DFT results

| Crystal | Symmetry | lab value | Functional | Remark | Result |
|---|---|---|---|---|---|
| cubic WO3 | - | - | DFT-PBE | doubtful | directional harmonic mean hole mass ⟨1/mh*⟩⁻¹ 1.742 m0 |
| hafnium zirconium titanium nitride (HfZrTi2N4) | Pmmm | - | DFT (r2SCAN) | - | DOS within ~0.2 eV of EF 0.406 states/eV per atom |
| wurtzite InN | P63mc | Vickers hardness = 11.2 GPa, Debye temperature = 660 K (wurtzite, calorimetric, calorimetry); InN (P63mc): C44 = 55 GPa (film, grazing-incidence inelastic x-ray scattering) | MACE-MPA-0+D3(BJ) (machine-learned potential) | - | C44 48.44 GPa; ν (Hill average) 0.313; Vickers hardness predicted by an empirical model 7.753 GPa; longitudinal sound speed in the polycrystalline material 5.284 km/s; polycrystalline transverse sound velocity 2.755 km/s; θD^el 365.6 K |
| In2Ga2P3As | R3m | - | DFT-PBEsol | - | V/N 23 Å^3/atom |